DFT results

Br|Si4|Br at −1% strain with 22×10¹² holes per cm²
functional: VASP (PBE, rigid bands)
Stark shift of the gap: -53 meV
gate voltage: -2.13 V
capacitance-equivalent thickness: 1.50 nm

Hf₆Co₇Ga₁₆ (Fm3̄m)
functional: r²SCAN
volume: 15 Å³ per atom

Mg₄PCl₅ (C2/m), Cl vacancy
functional: r2SCAN+rVV10, against HSE06's band edges
defect's donor level, below the conduction-band bottom: 1.08 eV
defect's acceptor level, above the valence-band top: 1.84 eV
defect's deepest level, from the nearer band edge: 1.08 eV

CaAuPb (Pmmn), (031) surface
functional: r²SCAN
surface energy: 0.7 J/m²

Ca3Co2Al4Si7 (P-3m1), (0001) surface, no spin
functional: r²SCAN
surface energy: 1.0 J/m²

4H-PbI₂
functional: HSE06
computed band gap: 2.9 eV
experiment: PbI2 (P63mc): band gap 2.49 eV (nanostructure, 27 nm, 4 K, band-edge exciton photoluminescence peak wavelength)

SrRh₃B₂ (P6/mmm), (101̄1) face
functional: GGA-PBE
surface energy: 1.4 J/m²

Mg₃Nb₆O₉F₂ (P3̄m1)
functional: r²SCAN
energy of formation: -2.6 eV per atom

CaZnOS (P63mc)
functional: r²SCAN
mean surface energy of the equilibrium shape: 0.82 J/m²
share of the equilibrium shape on its main form of face: 54 %
flatness of the equilibrium shape: 1
elongation of the equilibrium shape: 2.56
formation energy of a 5 nm particle: -1.967 eV per atom

La₂Rh₃Si₅ (Ibam)
functional: r²SCAN
net moment: 0.0 μB per atom

α-LiAlO₂ (R3̄m)
functional: r²SCAN
shear modulus: 115 GPa
Young's modulus: 278 GPa

Na₃YBr₆ (C2/m)
functional: r2SCAN+rVV10
net moment: 0.0 μB per atom

olivine LiCdPO₄
functional: r2SCAN+U, scaled to measurement
energy of Mn²⁺'s emission from r2SCAN+U: 2.08 eV

YPS (Pnma), (100) surface
functional: r²SCAN
ionization potential: 5.8 eV

YTaC₂ (P4/nmm)
functional: r²SCAN
density: 7.98 g/cm³
cohesive energy: 7.28 eV/atom
states at Fermi level: 0.049 per eV per atom

Ba₃Rh₄Pb₄ (I4/mmm)
functional: GGA-PBE
energy of formation: -0.3 eV per atom